Crystal  Symmetry  System  Functional  Remark  Result  experiment
SnSe  P2₁3  -  vdW-DF3-opt2  -  calculated Eg^dir 0.90 eV  SnSe (orthorhombic layered Pmcn, Pnma): smallest direct gap = 1.05 eV (300 K, polarised white-light reflection/transmission)
AgSbTeS  R3m  -  hybrid DFT (HSE06)  -  calculated Eg^dir 1.47 eV; calculated band gap with SOC 0.35 eV  -
SbAs  Pbam  -  r²SCAN+rVV10  -  atomic volume 27.5 Å3/atom  SbAs (R-3m): volume = 25.35 Å³/atom (diffraction)
InMnO₃  R3m  -  hybrid DFT (HSE06)  -  calculated band gap 2.31 eV  -
MoScN₂  P6₃/mmc  -  DFT (r2SCAN)  -  density 6.71 g cm⁻³; signed distance to the hull of all other phases (positive above) 136 meV atom⁻¹; cohesive energy 6.04 eV atom⁻¹; density of states at the Fermi level 0.76 per eV per atom  -
MnYSiO₅  C2/c  -  hybrid DFT (HSE06)  -  HSE06 mean altermagnetic band splitting 0.081 eV  -
Ru₃Ta₂  I4/mmm  -  DFT (r2SCAN)  -  formation energy per atom -0.30 eV atom⁻¹  -
Bi2SnSe4  R-3m  -  r²SCAN+rVV10  -  atomic volume 28.4 Å3/atom  -
NaSrNi2Ti8N12  C2/m  (100) surface  DFT (r2SCAN)  -  surface energy γ 0.89 J/m^2  -
Rh₅CoZr₂  P4/mmm  -  DFT (r2SCAN)  -  G 92 GPa; modulus of elasticity 241 GPa  -
In₃P₂  Cm  -  r²SCAN+rVV10  -  calculated band gap 0.00 eV  -
SnMg₃O  Pm3̄m  -  r²SCAN+rVV10  -  B0 81 GPa  -
BiAuO2  P21/m  -  DFT (r2SCAN)  -  calculated band gap 1.31 eV  -
BaSiBi  P1̄  -  DFT (r2SCAN)  -  magnetic moment 0.00 μB/atom  -
MnFeSi5  P21/m  -  DFT (r2SCAN)  the magnetic order is undecided  largest atomic magnetic moment 1.16 Bohr magnetons; saturation magnetization 0.04 T; magnitude of the spin polarisation P at the Fermi energy 16 %; energy advantage of parallel spin alignment over the best alternative arrangement -2 meV per magnetic atom  -
Ga₂Mo₄Ti  P2/m  -  DFT (r2SCAN)  -  atomic volume 15.2 Å3/atom  -